We ran DFT-r2SCAN on wurtzite HgS and found that its unit-cell parameter a is 4.201 Å, its unit-cell edge length c is 6.855 Å, its density is 7.374 g/cm^3, its avg. NN distance r_NN is 2.569 Å and its smallest interatomic separation is 2.569 Å. In the lab, HgS (cinnabar, P3121) shows a density of 8.12 g/cm³ (293 K).
We ran DFT-PBEsol on a substitutional Ge impurity at the Si site in fluorite-type CoSi2 in Fm-3m (25% Ge substitution) and found that its electronic density of states near the Fermi level (within about 0.4 eV) is 0.377 states/eV per atom.
When the (010) Be3ZnO4 surface in Amm2 (film thickness 17.0 Å) is calculated with PBE+D3(BJ) (remark: doubtful: it includes the strain energy of another functional's geometry), the surface energy is 1.43 J/m^2.
We ran PET-MAD-S 1.6 (machine-learned potential) on GaAlS3 in C2/m and found that its K_0 is 79 GPa.
When Sb4S3Te3 in C2/m is calculated with DFT (LDA), the smallest interatomic separation is 2.640 Å.
When the (010) surface of HfTiO4 in Pc (15.8 Å film) is calculated with DFT-PBEsol, the film thickness t from the outermost nuclear positions is 14.73 Å.
We ran DFT-HSE06 on a sheet of HfSSe in P3m1 (3 layers) (remark: doubtful) and found that its E_vac − E_VBM is 6.22 eV.
When the neutral Nb vacancy (site 1 of 2) in Nb2Mo4IrPt in Pm (32-atom supercell) is calculated with r²SCAN+D3(BJ), the electronic density of states near the Fermi level (within about 0.4 eV) is 0.918 states/eV per atom.
We ran DFT-PBEsol on the (10-10) AlN surface (film thickness 10.8 Å) and found that its electron affinity is 3.04 eV. In the lab, AlN (P63mc) shows an electron affinity of 1.9 eV.
When ScBiGa2O6 in R3 is calculated with MACE-MPA-0 (machine-learned potential), the C44 is 51.83 GPa, the frequency of the highest optical mode at Γ in the computed cell is 617.9 cm⁻¹, the Poisson's ratio (Hill) is 0.312, the polycrystalline P-wave velocity is 5.513 km/s, the S-wave velocity of the polycrystalline material is 2.881 km/s and the Debye temperature (elastic) is 421.0 K.
When a (110) surface slab of ordered Cd0.5Zn0.5Te (roughly 9 angstroms thick) is calculated with HSE06@PBE, the E_vac − E_VBM is 5.68 eV.
When the (11-20) surface of GaAl4As4Sb in R3m (8.2 Å film) is calculated with DFT-PBEsol, the electron affinity is 4.28 eV.
When BVS4 in I-4 is calculated with DFT-r2SCAN, the theoretical direct band gap is 0.764 eV.
When the (100) C54-TiSi2 surface (film thickness 7.2 Å) is calculated with DFT-PBE, the avg. NN distance r_NN is 2.461 Å, the film thickness t from the outermost nuclear positions is 5.928 Å and the smallest interatomic separation is 2.397 Å.
When the (11-20) PbSnSSe surface in R3m (film thickness 6.3 Å) is calculated with DFT-PBEsol, the surface energy is 0.47 J/m^2.
We ran PBE+D3(BJ) on an ultrathin sheet of Bi2Te2S in R3m (2-layer slab) (remark: doubtful) and found that its E_vac − E_VBM is 4.65 eV.
We ran MACE-MPA-0 (machine-learned potential) on thortveitite-type In2Si2O7 and found that its V/N is 12.4 Å³/atom. Measurements on it find a volume of 11.89 Å³/atom (300 K, diffraction).
We ran DFT-PBEsol on the (10-10) HfMoP surface in P-62m (film thickness 6.0 Å) (remark: doubtful: the k-mesh, or the interpolation on it, may be too coarse) and found that its electronic density of states near the Fermi level (within about 0.2 eV) is 0.632 states/eV per atom.
When the (100) TaAs surface in I41md (film thickness 3.5 Å) is calculated with DFT-PBE, the electron affinity is 4.78 eV.
We ran DFT-r2SCAN on a neutral Zr vacancy (site 3 of 3) in Zr6CN5 in P-3m1 (36-atom cell, from the pure elements) (remark: doubtful) and found that its defect formation enthalpy ΔH_f is 3.00 eV.
We ran PET-OMat-S (machine-learned potential) on AlSb and found that its ΔE_f is -0.15 eV/atom. Experimentally, AlSb (F-43m) has a formation enthalpy of -50.2 kJ/mol.
We ran DFT-PBEsol on the (010) surface of CoNiB in Ima2 (4.9 Å film) and found that its electronic density of states near the Fermi level (within about 0.2 eV) is 1.040 states/eV per atom, its electron spin polarization in an energy window around E_F is -38.40 % and its largest atomic spin magnetic moment is 1.162 μ_B.
When ordered Ga0.5In0.5Sb in P3m1 is calculated with DFT (LDA), the electronic density of states near the Fermi level (within about 0.4 eV) is 0.063 states/eV per atom.
When the (010) surface of TaWMo in Cmmm (13.5 Å film) is calculated with DFT-PBE, the avg. NN distance r_NN is 2.724 Å, the film thickness t from the outermost nuclear positions is 11.22 Å and the smallest interatomic separation is 2.708 Å.